Calculated properties

PET-OMAD-S (machine-learned potential) predicts that intermetallic ScTiRu₂ in P4/mmm has a volume per atom of 14.9 Å^3/atom. PET-OMat-S (machine-learned potential) predicts that lutetium nickel silicide (LuNi₂Si₂) in I4/mmm has a volume per atom of 14.5 Å^3/atom. PET-OMAD-S (machine-learned potential) gives strontium cadmium oxide (SrCdO₂) in P4/mmm a volume per atom of 14.8 Å^3/atom. PET-OMAD-S (machine-learned potential) predicts that Nb₂CAs MAX phase has a volume per atom of 14.1 Å^3/atom. PET-OMAD-S (machine-learned potential) gives cubic lutetium dihydride a volume per atom of 10.2 Å^3/atom. Measurements on LuH2 (Fm-3m) find a volume of 10.62 Å³/atom (diffraction). DFT-LDA predicts that magnesium silver antimonide in F4̄3m has a volume per atom of 22.0 Å^3/atom. In the lab, MgAgSb (I-4c2) shows a volume of 22.27 Å³/atom (diffraction). GGA-PBEsol gives B2 ScAg in Pm-3m (+3% uniaxial strain along [001]) a volume per atom of 19.4 Å^3/atom. When unstrained ScAg (Pm-3m) is measured, the volume is 19.86 Å³/atom (diffraction). GGA-PBE predicts that cadmium telluride (under biaxial strain of -0.5% in the (001) plane) has a volume per atom of 35.7 Å^3/atom. Experimentally, unstrained CdTe (F-43m) has a volume of 34.01 Å³/atom (diffraction).